BaClSbSr in R3m by PET-MAD-S 1.6 (machine-learned potential) -> incompressibility 25 GPa
Sr2ScRuO6 in Fm-3m by rMS-RPBEl (remark: not the ground state) -> maximum spin magnetic moment on a single atom 1.991 μB; vs lab value: Sr2ScRuO6 (P21/c): ordered moment = 1.97 μB (for Ru, 3 K, neutron powder diffraction)
Ca2MgS3 in Immm by PBEsol -> incompressibility 66 GPa
FH2K3 in Immm, at p = 3 GPa by PBEsol -> computed band gap 3.75 eV
ordered Ga0.25Al0.75P0.25As0.75 in Amm2, biaxially strained by -3% in the (001) plane by r2SCAN -> lattice parameter a 3.857 angstrom, unit-cell edge length b 7.713 angstrom, cell parameter along the c axis 11.55 angstrom, crystallographic density Dx 3.929 g/cm³, average distance from each atom to its closest neighbor 2.389 angstrom, d_min(As–first shell) 2.409 angstrom
AgAlS2 (silver thioaluminate) in P3m1 by PBEsol -> static k value 19.7
CdSnTe2 in R-3m, using the MgSnTe2 cell parameters by LDA -> density of states within about 0.2 eV of the Fermi energy 0.288 states/eV per atom, average band velocity magnitude at EF 6.296 10⁵ m/s
IIn2LaO4 in P4/mmm by r2SCAN -> atomic volume 18.5 A^3/atom
ordered Hf0.5Ti0.25Zr0.25N in P2/m by MACE-MPA-0 (machine-learned potential) -> incompressibility 264 GPa
AgAl4 in R-3m, -2% [11-20] uniaxial strain by HSEsol -> computed band gap 0.00 eV
Hf3InTi2 in Cmmm, at p = 1.5 GPa by r2SCAN -> density of states within about 0.2 eV of the Fermi energy 1.111 states/eV per atom
Al2Na2OSe3 in C2 by PBEsol -> computed band gap 2.11 eV
BiMgO3 in R-3 by HISS -> C13 93.40 GPa, C33 250.7 GPa, C44 74.86 GPa, Poisson's ratio (Hill) 0.277, aggregate compressional wave velocity VP 5.992 km/s, polycrystalline shear wave velocity 3.326 km/s
Be2Cd3Se5 in R3m by PBEsol (remark: without LO-TO splitting) -> top zone-centre optical mode 543 cm-1
MgCu2SiSe4 in Pmn21, +2.25% shear strain between [010] and [100] by PBEsol (remark: without LO-TO splitting) -> top zone-centre optical mode 410 cm-1
2H-WSe2 in P63/mmc by rev-vdW-DF2 (remark: without LO-TO splitting) -> top zone-centre optical mode 299 cm-1; vs lab value: highest zone-centre phonon = 310 cm⁻¹ (resonant Raman scattering)